formula & symmetry & case & measured & theory & remark & highest phonon wavenumber at q = 0 (without LO–TO splitting) [1/cm] \\
\hline
CuAl & No. 187 & - & - & EAM (force field) & without LO-TO splitting & 305 \\
ε-Ti2N & P42/mnm & +1.5% uniaxial strain along [100] & - & MACE-MPA-0 (machine-learned potential) & without LO-TO splitting & 559 \\
Ta₂O₅ & No. 65 & -1% biaxial strain parallel to (100) & - & DFT-PBEsol & without LO-TO splitting & 873 \\
KTlIn₂C₂ & No. 187 & - & - & DFT-PBE & without LO-TO splitting & 477 \\
beta-Si₃N₄ & - & at p = 16 GPa & Si3N4 (P63/m) at ambient pressure: highest zone-centre phonon = 1047 cm⁻¹ (Raman) & PET-MAD-S 1.6 (machine-learned potential) & without LO-TO splitting & 1126 \\
Cd₂GeSiO₆ & No. 146 & - & - & MACE-MPA-0 (machine-learned potential) & without LO-TO splitting & 699 \\
AgBiAsI & R3m & on the lattice of AgBiPI & - & PBE+D3(BJ) & without LO-TO splitting & 184 \\
ZnSiN₂ & No. 156 & - & - & revPBE & without LO-TO splitting & 986 \\